Simulation summary

AsSbSTe2 (R3m), at 1 GPa by PBE+D3(BJ) => length of lattice vector a 3.995 Å, lattice constant c 28.08 Å, theoretical density 6.212 g/cm3, mean nearest-neighbour distance 2.818 Å, shortest bond length from Sb to its first coordination sphere 2.834 Å, distance from antimony to the furthest atom in its first coordination sphere 2.947 Å
C₂VZr (No. 123) by DFT-LDA => V/N 11 Å³ per atom
Mo₃NbW (No. 42), biaxially strained by +2% in the (001) plane by DFT (PBEsol) => average DOS within approximately ±0.2 eV of the Fermi level 0.519 states/eV per atom, mean in-plane stress (negative in compression) 7.762 GPa
O₂PbZn (No. 99) by r2SCAN meta-GGA => theoretical density 7.419 g/cm3, mean nearest-neighbour distance 2.097 Å, length of lattice vector a 3.969 Å, lattice constant c 4.328 Å, ⟨d⟩ from the O site to its 2 NNs 2.016 Å
AlGa₅P₆ (No. 21), biaxially strained by -1.2% in the (001) plane by GLLB-SC => hole effective mass (harmonic mean over directions) 0.277 mₑ
OSn, sheet, +3% uniaxial strain along the shortest lattice vector by LDA (VWN) => theoretical min. direct gap 3.192 eV
CSn (No. 187) by rev-vdW-DF2 => E_form 1.5 eV atom⁻¹
AuCuI₂ (No. 156) by WC => elastic tensor component C13 35.13 GPa, elastic tensor component C33 66.63 GPa, elastic tensor component C44 7.77 GPa
2H-CuInO2 (P63/mmc), -1% biaxial strain in the (0001) plane by DFT (PBEsol) => theoretical min. direct gap 0.749 eV
AgBiCl₄, sheet, +2% uniaxial strain along the shortest lattice vector by DFT-LDA (remark: doubtful) => hole effective mass (harmonic mean over directions) 1.276 mₑ
CaF2 (Fm-3m) by HSE06@PBE => theoretical min. direct gap 9.790 eV [expt.: smallest direct gap = 12.1 eV (far-UV reflectance)]
O₄SiTi (No. 13), 8 GPa by SCAN (remark: doubtful) => hole effective mass (harmonic mean over directions) 1.600 mₑ
Pb₄SnTe₆Zn (No. 164) by DFT (PBE) => minimum optical phonon frequency ω_min at the Γ point (imaginary modes negative) -27.60 cm^-1
Ni₃RuSi₄ (No. 6), biaxially strained by -0.5% in the (001) plane by DFT (PBE) => distance from silicon to the furthest atom in its first coordination sphere 2.625 Å, strain perpendicular to the (001) plane 0.425 %
InO₆Pb₂Ta (No. 87) by DFT (PBEsol) => V/N 14 Å³ per atom
WTe2 (Pmn21) by r2SCAN+D3(BJ) => average DOS within approximately ±0.4 eV of the Fermi level 0.220 states/eV per atom
dolomite C₂CaMgO₆ (No. 148), (0001) biaxial strain, ε∥ = -3.6%, ε⊥ = 0 by DFT (PBEsol) => theoretical min. direct gap 5.404 eV
S₃Se₄Sn₂TeTi₂, sheet, in the unit cell of Hf₂Sn₂TeS₃Se₄ by DFT (PBEsol) (remark: doubtful) => electron affinity 5.7 eV
β-N₂SZr₂, 4.5 GPa by r2SCAN meta-GGA => theoretical electronic band gap 0.9 eV [expt.: N2SZr2 (P63/mmc): optical gap = 2.9 eV (film, nanostructure, 99 nm, ellipsometry)]
Mo3WS8, sheet, +3.2% biaxial strain in its plane by HSE06@PBE => theoretical min. direct gap 1.809 eV
ordered Cd₀.₅Hg₀.₅S (No. 115), [110]–[001] shear strain: +2.25% by r2SCAN meta-GGA => ΔE vs. the undeformed cell 0.960 meV/atom, τ 0.537 GPa
GdO₃Y (No. 156), under uniaxial strain of +2% in the [1-100] direction by r2SCAN meta-GGA => highest spin magnetic moment among all atomic sites 6.749 μ_B
C₅Ge₂Si₄Sn₃ (No. 8) by SCAN (remark: doubtful: it includes the strain energy of another functional's geometry) => E_form 0.4 eV atom⁻¹
ZnO (P42/mnm), -1.5% uniaxial strain along [100] by PET-OMat-S (machine-learned potential) (remark: without LO-TO splitting) => highest-frequency Γ mode without LO–TO splitting 553 cm^-1 [expt.: ZnO (P63mc): highest zone-centre phonon = 552 cm⁻¹ (the silent B1 mode, at 10 K, by inelastic neutron scattering, on a single crystal)]